First-principles data

With EAM (force field), we obtain for Fe2PtPd [I4/mmm, #139] an elastic constant C44 of 91.55 GPa, a VRH Poisson's ratio of 0.369, a longitudinal wave velocity of the polycrystalline aggregate of 4.516 km/s, a transverse wave speed c_T in a polycrystalline solid of 2.055 km/s and a Θ_D (elastic) of 293.4 K.

With Stillinger-Weber (force field), we obtain for ordered CdS0.4Se0.2Te0.4 [R3m, #160] an elastic constant C44 of 25.65 GPa, a VRH Poisson's ratio of 0.271, a longitudinal wave velocity of the polycrystalline aggregate of 3.919 km/s, a transverse wave speed c_T in a polycrystalline solid of 2.196 km/s and a Θ_D (elastic) of 237.3 K.

With GFN1-xTB (tight binding), we obtain for Ti5C2N3 [R-3m] an elastic constant C44 of 111.4 GPa and a VRH Poisson's ratio of 0.298. When Ti5C2N3 (alloy, Fm-3m) is measured, the Poisson's ratio is 0.212 (298 K, sound velocity).

With MACE-MPA-0 (machine-learned potential), we obtain for CdHfAs2O8 [I-4m2, #119] an elastic constant C44 of 47.77 GPa.

Calculations on GaAlP2 [P-4m2] with r2SCAN yield an elastic constant C44 of 69.22 GPa, a VRH Poisson's ratio of 0.246, a longitudinal wave velocity of the polycrystalline aggregate of 7.079 km/s, a transverse wave speed c_T in a polycrystalline solid of 4.106 km/s and a Θ_D (elastic) of 496.3 K.

Calculations on TaNbC [P3m1, #156] with PET-OMAD-S (machine-learned potential) yield an elastic constant C44 of 65.88 GPa.

With PBEsol, we obtain for beta-Ge3N4 [P63/m] an elastic constant C44 of 65.23 GPa.

With SevenNet-l3i5 (machine-learned potential), we obtain for Ir3Co7 [P3m1, #156] an elastic constant C44 of 88.70 GPa and a VRH Poisson's ratio of 0.317.

Calculations on ordered Sc0.8In0.2N [R-3m, #166] with PET-OMat-S (machine-learned potential) yield an elastic constant C44 of 106.3 GPa and a VRH Poisson's ratio of 0.227.

With PET-OMat-S (machine-learned potential), we obtain for ordered Hf0.5Zr0.5NiSn [R3m, #160] an elastic constant C44 of 81.23 GPa.

With PBE, we obtain for Sc2InN3 [I4/mmm] an elastic constant C44 of 134.3 GPa.

With PET-OMAD-S (machine-learned potential), we obtain for Ga3PAsSb [P3m1, #156] an elastic constant C44 of 31.04 GPa.

With PET-OMAD-S (machine-learned potential), we obtain for ordered Al1.5Ga0.5NP [P3m1, #156] an elastic constant C44 of 37.93 GPa and a highest Γ-point phonon frequency of the simulation cell of 674.1 1/cm.

Calculations on ScCoTeSe [P3m1, #156] with PET-OMat-S (machine-learned potential) yield an elastic constant C44 of 22.55 GPa, a VRH Poisson's ratio of 0.320, a longitudinal wave velocity of the polycrystalline aggregate of 3.835 km/s, a transverse wave speed c_T in a polycrystalline solid of 1.972 km/s and a Θ_D (elastic) of 238.2 K.

With MACE-MPA-0 (machine-learned potential), we obtain for Bi3AsAl4O12 [R3m] an elastic constant C44 of 20.07 GPa, a highest Γ-point phonon frequency of the simulation cell of 682.5 1/cm, a mixing enthalpy with respect to R3m BiAlO3 and R3m AsAlO3 of 5.927 meV atom⁻¹, a VRH Poisson's ratio of 0.353, a longitudinal wave velocity of the polycrystalline aggregate of 4.756 km/s and a transverse wave speed c_T in a polycrystalline solid of 2.265 km/s.

Calculations on Ga2Al2N3P [P3m1] with MACE-MPA-0 (machine-learned potential) yield an elastic constant C44 of 64.82 GPa.

Calculations on LiAg2 [P-3m1, #164] with PET-OMAD-S (machine-learned potential) yield an elastic constant C44 of 23.13 GPa, a VRH Poisson's ratio of 0.310, a longitudinal wave velocity of the polycrystalline aggregate of 3.748 km/s, a transverse wave speed c_T in a polycrystalline solid of 1.965 km/s and a Θ_D (elastic) of 259.6 K.

Calculations on Sn3Ge2Si [P3m1] with PET-OMAD-S (machine-learned potential) yield an elastic constant C44 of 21.94 GPa.

Calculations on ordered In0.5Ga0.5Sb [P3m1, #156] with PET-MAD-S 1.6 (machine-learned potential) yield an elastic constant C44 of 20.16 GPa, a VRH Poisson's ratio of 0.266, a Vickers hardness predicted by an empirical model of 3.718 GPa, a longitudinal wave velocity of the polycrystalline aggregate of 3.729 km/s, a transverse wave speed c_T in a polycrystalline solid of 2.105 km/s and a Θ_D (elastic) of 219.6 K.

With Stillinger-Weber (force field), we obtain for ordered Cd0.4Zn0.6S0.6Te0.4 [R3m, #160] an elastic constant C44 of 27.19 GPa, a VRH Poisson's ratio of 0.318, a longitudinal wave velocity of the polycrystalline aggregate of 4.922 km/s, a transverse wave speed c_T in a polycrystalline solid of 2.542 km/s and a Θ_D (elastic) of 289.8 K.

With MACE-MPA-0 (machine-learned potential), we obtain for Ti5RuAl10 [P4mm, #99] an elastic constant C44 of 99.98 GPa and a VRH Poisson's ratio of 0.269.

Calculations on AgAuCd2Sb2 [R3m] with MACE-MPA-0 (machine-learned potential) yield an elastic constant C44 of 11.19 GPa, a VRH Poisson's ratio of 0.426, a longitudinal wave velocity of the polycrystalline aggregate of 2.963 km/s, a transverse wave speed c_T in a polycrystalline solid of 1.066 km/s and a Θ_D (elastic) of 123.8 K.

Calculations on Cd2AsCl [P3m1] with MACE-MPA-0+D3(BJ) (machine-learned potential) (remark: doubtful: it relaxed to a cell whose proportions differ from the given one's by over 8%) yield an elastic constant C44 of 6.30 GPa, a VRH Poisson's ratio of 0.442, a longitudinal wave velocity of the polycrystalline aggregate of 2.721 km/s, a transverse wave speed c_T in a polycrystalline solid of 0.880 km/s and a Θ_D (elastic) of 98.36 K.

With MACE-MPA-0 (machine-learned potential), we obtain for Pb3S2Se [P-3m1, #164] an elastic constant C44 of 34.28 GPa and a VRH Poisson's ratio of 0.287.

With MACE-MPA-0 (machine-learned potential), we obtain for Zr6FeS2 [P-62m, #189] an elastic constant C44 of 75.74 GPa, a highest Γ-point phonon frequency of the simulation cell of 256.9 1/cm, a VRH Poisson's ratio of 0.341, a longitudinal wave velocity of the polycrystalline aggregate of 5.763 km/s, a transverse wave speed c_T in a polycrystalline solid of 2.828 km/s and a Θ_D (elastic) of 358.6 K.

With SevenNet-l3i5 (machine-learned potential), we obtain for TiWCN [P3m1, #156] an elastic constant C44 of 118.0 GPa and a VRH Poisson's ratio of 0.328.

With PET-MAD-S 1.6 (machine-learned potential), we obtain for CaGa2Sb2 [R-3m, #166] an elastic constant C44 of 27.89 GPa, a VRH Poisson's ratio of 0.268, a longitudinal wave velocity of the polycrystalline aggregate of 3.994 km/s, a transverse wave speed c_T in a polycrystalline solid of 2.249 km/s and a Θ_D (elastic) of 245.3 K.

With PET-OMat-S (machine-learned potential), we obtain for HfMoN2 [P-6m2, #187] an elastic constant C44 of 118.1 GPa, a VRH Poisson's ratio of 0.311, a longitudinal wave velocity of the polycrystalline aggregate of 6.220 km/s, a transverse wave speed c_T in a polycrystalline solid of 3.260 km/s and a Θ_D (elastic) of 491.9 K.

With SevenNet-l3i5 (machine-learned potential), we obtain for Hf2Ti2AlN3 [P6_3/mmc, #194] an elastic constant C44 of 85.29 GPa and a VRH Poisson's ratio of 0.293.

With SevenNet-l3i5 (machine-learned potential), we obtain for ordered In0.5Ga0.5P0.25Sb0.75 [R3m, #160] an elastic constant C44 of 15.42 GPa, a VRH Poisson's ratio of 0.313 and a Vickers hardness predicted by an empirical model of 2.360 GPa.

With PET-MAD-S 1.6 (machine-learned potential), we obtain for PbSi2N4 [R3m, #160] an elastic constant C44 of 86.82 GPa and a highest Γ-point phonon frequency of the simulation cell of 891.5 1/cm.

With PET-OMAD-S (machine-learned potential), we obtain for ordered PbS0.8Se0.2 [I4/mmm, #139] an elastic constant C44 of 11.59 GPa, a VRH Poisson's ratio of 0.299, a longitudinal wave velocity of the polycrystalline aggregate of 3.293 km/s, a transverse wave speed c_T in a polycrystalline solid of 1.764 km/s and a Θ_D (elastic) of 197.3 K.